Calculated properties

Q: What does RPBE give for Ru3Sb [Pm-3m] (remark: doubtful)?
A: The ⟨v<sub>F</sub>⟩ is 2.373 10⁵ m/s.

Q: What does LDA give for the Al1 Ga1 Sb2(010) surface [Cm] (film thickness 11.0 Å) (remark: doubtful: it includes the strain energy of another functional's geometry)?
A: The surface formation energy is 0.69 J m-2.

Experimentally, MgSe (phase not stated) has a refractive index of 2.44 (at 589 nm). Experimentally, MgSe (rock-salt, Fm-3m) has an electronic permittivity of 5.95.
Q: What does PBEsol give for B4 MgSe?
A: The ⟨ε<sub>∞</sub>⟩ is 4.725, the direction-averaged n(0) is 2.174 and the double refraction (n<sub>e</sub> − n<sub>o</sub>) is 0.031.

Task: estimate the SevenNet-l3i5 (machine-learned potential) result for B2 C1 Ni2 Pr1 [I4/mmm].
Answer: enthalpy of formation -0.47 eV per atom

Task: estimate the PBEsol result for Mn1 O6 Sr2 Ti1 [P4/mmm] (remark: doubtful).
Answer: DOS near E<sub>F</sub> (about ±0.4 eV) 0.070 states/eV per atom and electron spin polarization in an energy window around E<sub>F</sub> 83.71 %

In experiments on TiO2 (phase not stated), the electron affinity is 3.9 eV.
Task: estimate the WC result for the baddeleyite TiO<sub>2</sub>(001) surface (film thickness 5.0 Å).
Answer: electron affinity 4.57 eV

Task: estimate the PBE result for the point defect Zr<sub>Ti</sub> in Hf3 N4 Ti1 [Pm-3m] (1 in every 4 substituted).
Answer: substitution energy E<sub>sub</sub> -0.11 eV

Q: What does LDA give for N2 Nb1 Ta1 [Imm2]?
A: The DOS near E<sub>F</sub> (about ±0.2 eV) is 0.081 states/eV per atom, the G<sub>Hill</sub> is 249.5 GPa and the E<sub>VRH</sub> is 610.4 GPa.

Task: estimate the r²SCAN result for the (100) surface of Si4C [I-4m2] (5.3 Å film) (remark: doubtful: it includes the strain energy of another functional's geometry).
Answer: surface formation energy 1.53 J m-2

Q: What does PET-OMat-S (machine-learned potential) give for Al1 As3 Ga1 In1 [Imm2]?
A: The enthalpy of formation is -0.33 eV per atom.

Q: What does PBEsol give for the Ag1 Au2(010) surface [Immm] (film thickness 4.1 Å)?
A: The E<sub>vac</sub> − E<sub>F</sub> is 4.96 eV.

Measurements on Tl (phase not stated) find a mean surface energy of 0.562 J/m² (525 to 559 K).
Q: What does PET-OMAD-S (machine-learned potential) give for the body-centered cubic Tl(111) surface (film thickness 12.6 Å)?
A: The surface formation energy is 0.40 J m-2.

Q: What does PBE+D3 give for the Ba1 P1 Se3(010) surface [P2<sub>1</sub>/c] (film thickness 12.2 Å)?
A: The calculated band gap is 0.00 eV.

Task: estimate the r²SCAN result for Y2Sc2Si3 [P-6m2] (remark: doubtful).
Answer: DOS near E<sub>F</sub> (about ±0.2 eV) 0.375 states/eV per atom

Task: estimate the PET-OMat-S (machine-learned potential) result for Sn substituting for Al in Ga3AlN2As2 [P3m1] (1 in 4).
Answer: substitution energy E<sub>sub</sub> 1.87 eV

Q: What does LDA give for the point defect V<sub>In</sub><sup>0</sup> in Ga1 In1 O3 [P6<sub>3</sub>/mmc] (30-atom cell, μ<sub>i</sub> = μ<sub>i</sub>(pure element)) (remark: doubtful: it includes the strain energy of another functional's geometry)?
A: The defect formation energy is 9.57 eV.

Task: estimate the r²SCAN result for Ag2Mg4Ga2Se3S5 [P1].
Answer: ρ 3.774 g cm⁻³, average nearest-neighbor distance 2.379 angstrom, a 6.589 angstrom, b-axis length 6.911 angstrom, lattice parameter c 8.209 angstrom and S–neighbour distance averaged over the 4 closest atoms 2.438 angstrom

Q: What does PBE+D3 give for the rock-salt LuSe(110) surface [Fm-3m] (film thickness 8.0 Å)?
A: The surface formation energy is 1.09 J m-2.

Task: estimate the HSE06 result for the point defect Pb<sub>Ti</sub><sup>0</sup> (site 1 of 2) in O9 Pb3 Ti2 Zr1 [P4mm] (30-atom simulation cell).
Answer: calculated largest gap near E<sub>F</sub> 2.598 eV and calculated energy gap between occupied and unoccupied states 2.598 eV

As measured, YAlO3 (perovskite, Pnma) has a formation enthalpy of -1813.4 kJ/mol (298 K).
Task: estimate the SevenNet-0 (machine-learned potential) result for YAlO3 [R-3c].
Answer: enthalpy of formation -3.32 eV per atom

Task: estimate the LDA result for S1 Sb2 Se1 Te1 [Pm] (remark: doubtful: it includes the strain energy of another functional's geometry).
Answer: enthalpy of formation -0.24 eV per atom

Task: estimate the PBEsol result for a neutral I vacancy in Mg2AsI [P3m1] (36-atom cell) (remark: doubtful: the moment doesn't fit the electron count, so bands are partly filled on this k-mesh).
Answer: net magnetic moment of the simulation cell (spin only) 0.749 μB and largest atomic spin magnetic moment 0.046 μB

Task: estimate the PBE result for the point defect W<sub>Ta</sub> in C2 Hf1 Ta1 [R-3m] (14.3% W doping).
Answer: DOS near E<sub>F</sub> (about ±0.4 eV) 0.285 states/eV per atom

Q: What does r²SCAN give for the Al1 B2 In1 Sb4(010) surface [Cm] (film thickness 4.0 Å)?
A: The ionization energy is 5.27 eV.

Task: estimate the SevenNet-l3i5 (machine-learned potential) result for Ba1 Ce1 F2 O2 [R3m].
Answer: C<sub>11</sub> 91.38 GPa, C<sub>12</sub> 99.94 GPa, C<sub>13</sub> 57.67 GPa, C<sub>33</sub> 122.2 GPa and C<sub>44</sub> 42.55 GPa

Task: estimate the PBEsol result for Ge1 Pt6 Si2 [P-6].
Answer: V/N 14.6 Å³/atom

Q: What does r²SCAN give for the Ge2 La1 Ni2(100) surface [I4/mmm] (film thickness 8.3 Å)?
A: The DOS near E<sub>F</sub> (about ±0.2 eV) is 0.625 states/eV per atom.

Q: What does PBE give for the FeSi-type AuBe(001) surface (film thickness 9.3 Å)?
A: The DOS near E<sub>F</sub> (about ±0.2 eV) is 0.259 states/eV per atom.

Task: estimate the PBE result for the point defect Na<sub>Y</sub><sup>0</sup> in Na1 S2 Y1 [R-3m] (28-atom simulation cell) (remark: doubtful: the moment doesn't fit the electron count, so bands are partly filled on this k-mesh).
Answer: net magnetic moment of the simulation cell (spin only) 0.704 μB and largest atomic spin magnetic moment 0.041 μB

Experiment gives Cu1 O1 (C2/c) a volume of 10.13 Å³/atom (diffraction).
Task: estimate the MACE-MPA-0 (machine-learned potential) result for Cu1 O1 [P4<sub>2</sub>/mmc].
Answer: V/N 11.2 Å³/atom

Task: estimate the PBEsol result for the (0001) facet of karelianite (V<sub>2</sub>O<sub>3</sub>) (film thickness 7.1 Å).
Answer: average nearest-neighbor distance 1.856 angstrom, slab thickness between the outermost nuclei 5.953 angstrom and min. internuclear distance 1.771 angstrom

Task: estimate the LDA result for Ga9 Ta2 Zr1 [C2/m].
Answer: DOS near E<sub>F</sub> (about ±0.4 eV) 0.216 states/eV per atom